DFT results

compound	symmetry	theory	shear modulus of elasticity [GPa]	E [GPa]	measured
FeGe<sub>2</sub>O<sub>16</sub>TaTi<sub>4</sub>	No. 12	r2SCAN+U	122	311	-
Li<sub>2</sub>Sn(OH)<sub>6</sub>·2H<sub>2</sub>O	No. 14	r2SCAN+rVV10	22	57	-
CrB-type CaSi	No. 63	DFT-PBEsol	41	98	-
LiN<sub>9</sub>Sc<sub>5</sub>Zr<sub>3</sub>	No. 44	DFT-r2SCAN	161	387	-
O<sub>6</sub>Sn<sub>3</sub>W	No. 11	DFT-r2SCAN	11	30	-
BaSnTe<sub>4</sub>Tl<sub>2</sub>	No. 121	r2SCAN+rVV10	8	21	-
InNSc<sub>2</sub>	No. 194	DFT-r2SCAN	75	183	-
Br<sub>2</sub>Cl<sub>4</sub>Cs<sub>2</sub>Sn	No. 139	DFT-r2SCAN	6	16	-
RbTiO(NO3)3	P21/c	r2SCAN+rVV10	10	26	-
Bi<sub>2</sub>OSe<sub>2</sub>	No. 129	DFT-r2SCAN	21	56	-
As<sub>8</sub>Cd<sub>4</sub>Ge<sub>3</sub>Si	No. 81	r2SCAN+rVV10	32	82	-
O<sub>6</sub>Ru<sub>2</sub>Ti	No. 18	DFT-r2SCAN	102	267	-
AgGaSeS	Cc	DFT-r2SCAN	19	51	-
TaO(AsO4)	Cmc21	DFT-r2SCAN	45	109	-
Na<sub>4</sub>OPd<sub>2</sub>	No. 139	DFT-r2SCAN	26	67	-
Co<sub>3</sub>Pt	No. 221	DFT-r2SCAN	100	259	-
Cu2WO4	R-3	DFT-r2SCAN	19	52	-
Fe2Al2Sb2O9	Pbam	r2SCAN+U	56	144	-
Ag<sub>2</sub>Li<sub>4</sub>Te<sub>3</sub>	No. 164	r2SCAN+D4	14	38	-
InMo3Te3	P63/m	r2SCAN+rVV10	25	63	-
CsTaTe3	#194	r2SCAN+rVV10	12	30	-
Ba<sub>3</sub>InP<sub>3</sub>	No. 62	DFT-r2SCAN	21	52	-
As<sub>5</sub>Ge<sub>3</sub>Ta<sub>4</sub>	No. 111	DFT-PBEsol	84	213	-
1T-RhTe<sub>2</sub>	No. 164	DFT-r2SCAN	17	47	-
Si7C9	P3m1	r2SCAN+rVV10	211	491	-
L12 Al<sub>3</sub>Ti	-	DFT-r2SCAN	79	192	Al3Ti (tI8, I4/mmm): shear modulus = 93 GPa (polycrystal, average of single-crystal constants); Al3Ti (I4/mmm): Young's modulus = 215 GPa
θ-Al<sub>2</sub>Cu	-	DFT (LDA)	46	121	shear modulus = 41.4 GPa (4.2 K, ultrasonic pulse-echo), Young's modulus = 110 GPa
BaF<sub>4</sub>Sb<sub>4</sub>Se<sub>8</sub>Sr<sub>3</sub>	No. 1	r2SCAN+rVV10	9	24	-
Mn<sub>7</sub>O<sub>16</sub>Ru	No. 65	r2SCAN+U	120	308	-
AlB<sub>2</sub>	No. 166	DFT-r2SCAN	111	276	AlB2 (P6/mmm): Young's modulus = 412 GPa
Li<sub>2</sub>N<sub>4</sub>SnW	No. 31	DFT-r2SCAN	47.9	121	-
CuB3SeS3	C2/m	DFT-r2SCAN	55	133	-